Calculated properties

As measured, CdTe (F-43m) has an electron affinity of 4.28 eV. Within WC, a (10-10) slab of wurtzite CdTe in P6_3mc, #186 (12.1 Å thick film) is found to have an electron affinity of 4.21 eV.
Within r²SCAN, a (010) slab of Al1 N2 Sc1 in Cm, #8 (15.2 Å thick film) is found to have an electron affinity of 1.63 eV.